Computed values

At the HSE06@PBE level, InGa2AlO6 [R3] shows a calculated largest energy gap near the Fermi level of 4.309 eV and a calculated HOMO-LUMO gap of 4.309 eV.
At the GGA-PBE level, the (100) surface of TaMoN [P4/nmm] (4.6 Å film) shows a surface formation energy of 3.05 J m⁻².
According to r2SCAN meta-GGA, the (100) facet of Cr₂WNbN₂ [P4/nmm, No. 129] (slab thickness = 7.5 Å) (remark: doubtful) has a workfunction of 4.31 eV.
According to r2SCAN+D3(BJ), an atomically thin sheet of W₂SSe₃ [C2/m, No. 12] (thickness 1 layer) (remark: doubtful) has an electron affinity (EA) of 3.54 eV.
According to GGA-PBEsol, Sc₃Y₂N₅ [I4/mmm, No. 139] has an atomic volume of 12.5 Å³ per atom.
According to HSE06@PBE, SnSSe [C2/m, No. 12] has a calculated minimum direct band gap of 1.683 eV.
At the r2SCAN+rVV10 level, the (100) facet of NiRu₅ [Pmn2₁, No. 31] (slab thickness = 4.1 Å) shows a workfunction of 4.46 eV.
According to DFT-LDA, V_Si⁰ (site 3 of 4) in Si₄CGe₃ [R3m, No. 160] (32-atom cell, μi = μi(pure element)) (remark: doubtful: it includes the strain energy of another functional's geometry) has a formation energy E_f of 1.49 eV.
At the GGA-PBE level, the (010) surface of Fe3Co2Ni [Cmmm] (11.7 Å film) shows a net spin moment of 2.07 μB per atom.
At the GGA-PBEsol level, V_Sc⁰ in InCu₂ScO₄ [P3̄m1, No. 164] (periodic cell with 32 atoms) shows a calculated largest energy gap near the Fermi level of 0.337 eV and a calculated HOMO-LUMO gap of 0.000 eV.
At the optB86b-vdW level, Cu2Sb-type manganese aluminum germanide shows a net spin moment of 0.59 μB per atom. Experiment gives it a saturation moment per atom of 0.567 μB (Cu2Sb type).
According to r2SCAN meta-GGA, SnPbSeS [C2, No. 5] has a calculated band gap of 0.00 eV.
At the GGA-PBE level, α-tin monosulfide [Pnma, No. 62] shows a unit-cell parameter a of 11.46 Å, a unit cell dimension b of 4.018 Å, a unit-cell edge length c of 4.439 Å, a ρ of 4.897 g/cm³, a mean nearest-neighbour (NN) spacing of 2.650 Å and a separation of the closest pair of atoms of 2.650 Å. In the lab, it shows a = 11.2, b = 3.987, c = 4.334 Å (diffraction, on the paper's own axes) and a density of 5.22 g/cm³ (herzenbergite).
According to GGA-PBEsol, the (100) surface of gamma-Nb4N3 [I4/mmm] (6.5 Å film) has a density of states N(E) averaged over approximately EF ± 0.2 eV of 0.542 states/eV per atom.
At the GGA-PBEsol level, Mg_V in a sheet of VCl₃ (vanadium(III) chloride) (doped with 12.5% magnesium) shows a height difference Δz between the highest and lowest atoms of 2.765 Å, a ⟨dNN⟩ (dopant site, 6-fold coordination) of 2.469 Å and a relative variation of the area per atom of 4.538 %.
According to PBEsol+U, Ti_Nb (site 2 of 2) in Nb₂YLaO₈ [C2, No. 5] (on 1 of 4 sublattice sites) (remark: doubtful) has a net spin magnetisation per cell of 0.001 μ_B and a largest on-site spin moment of 0.000 μ_B.